DFT results

With GGA-PBE, we obtain for cubic Au-In compound AuIn₂ in No. 225 (at 8 GPa) a density of states within about 0.2 eV of the Fermi energy of 0.329 states/eV per atom, a mean magnitude of the group velocity on the Fermi surface of 11.77 10⁵ m/s, a direction-averaged Drude plasma frequency of 7.611 eV and a ⟨ρλ⟩ (orientational average) of 10.77 10⁻¹⁶ Ω m².
As measured, CsF (Fm-3m) has a volume of 27.11 Å³/atom (diffraction). With PET-OMAD-S (machine-learned potential), we obtain for rocksalt cesium fluoride in No. 225 an atomic volume of 26.3 Å^3/atom.
With GGA-PBEsol, we obtain for MgAgAs in F-43m a frequency of the lowest Γ-point optical mode (negative values denote imaginary frequencies) of 138.2 cm⁻¹.
With r²SCAN, we obtain for hexagonal molybdenum tungsten carbide (MoWC₂) in No. 187 (on the lattice of TaWC2) a density of states within about 0.2 eV of the Fermi energy of 0.172 states/eV per atom.
With GGA-PBEsol, we obtain for WSiC2 in R3m a density of states within about 0.2 eV of the Fermi energy of 0.391 states/eV per atom, a mean magnitude of the group velocity on the Fermi surface of 3.442 10⁵ m/s, a G_H of 114.8 GPa, a VRH Young's modulus of 296.0 GPa, an elastic constant C11 of 429.1 GPa and an elastic constant C12 of 138.4 GPa.
In experiments on Si0.5Ge0.5 (alloy, amorphous), the optical gap is 1.45 eV (film, hydrogenated a-Si,Ge:H, about 50 at.% Ge, glow discharge, Tauc plot). With r²SCAN, we obtain for SiGe in Pmma (-0.5% biaxial strain in the (001) plane) a computed bandgap energy of 0.52 eV.
Experiment gives unstrained AlAs (zinc blende, F-43m) an electron mass of 0.71 m_e (density-of-states). With LDA, we obtain for zinc-blende AlAs in F-43m (-3% uniaxial strain along [111], other dimensions held) a CBM effective mass of 0.38 mₑ.
With GGA-PBEsol, we obtain for TaWMo2 in Cmm2 a compression modulus of 273 GPa.